First-principles data

Q: What does DFT-r2SCAN give for Mo6Zn3GeN2 (R32)?
A: The net spin moment is 0.00 Bohr magnetons per atom.

Task: estimate the DFT-r2SCAN result for cubic antiperovskite Ca3AuN.
Answer: net spin moment 0.00 Bohr magnetons per atom

Task: estimate the r²SCAN+rVV10 result for AgInAl2As2S2 (P-4m2).
Answer: calculated minimum vertical gap between the valence and conduction bands 1.22 eV

Task: estimate the r²SCAN+rVV10 result for Ba2PdF6 (Cmce).
Answer: V/N 16.1 Å³/atom
Experiment gives it a volume of 18.02 Å³/atom (diffraction).

Q: What does DFT-r2SCAN give for the (102) surface of MnAl (Pmma)?
A: The work function φ is 4.22 eV.

Task: estimate the DFT-r2SCAN result for NbCuSi (P4/nmm).
Answer: net spin moment 0.00 Bohr magnetons per atom

Task: estimate the DFT-r2SCAN result for Ni6Ge3Sb (C2).
Answer: net spin moment 0.00 Bohr magnetons per atom

Q: What does DFT-r2SCAN give for a neutral missing Bi atom in Bi2HgO2SeS (Pmm2) (remark: unsure)?
A: The change in net magnetic moment per vacancy is 0.00 Bohr magnetons.

Q: What does r²SCAN+rVV10 give for ordered Ta0.5Nb0.5C (R-3m)?
A: The net spin moment is 0.00 Bohr magnetons per atom.

Task: estimate the DFT-HSE06 result for La3GdW6O23F (P1).
Answer: calculated minimum vertical gap between the valence and conduction bands 1.79 eV

Q: What does DFT-r2SCAN give for interstitial H in MgHf2N3 (Immm)?
A: The single-atom hydrogen binding energy in the host is -1.53 eV, the excess volume of the cell with one added H atom over the pristine cell is 3.5 Å^3 and the change in total magnetic moment of the cell on adding one H atom is 0.00 Bohr magnetons.

Q: What does DFT-r2SCAN give for Ca11Al14O32 (C2)?
A: The B_0 is 98 GPa.

Task: estimate the DFT-r2SCAN result for RbTiO2 (R-3m).
Answer: formation energy from the elements -2.49 eV/atom

Task: estimate the DFT-r2SCAN result for Ir2Au4Be3 (I4/mmm).
Answer: modulus of rigidity (G) 55 GPa and Young's modulus 150 GPa

Task: estimate the DFT-r2SCAN result for Sr2Ga(001) (Pnma) (remark: on (001), C next to Sr, H to Ga and Sr).
Answer: r2SCAN dissociative adsorption energy of CH4 (adjacent fragments) -0.26 eV

Q: What does r²SCANh give for BeTiN2 (P3m1)?
A: The net spin moment is 0.00 Bohr magnetons per atom.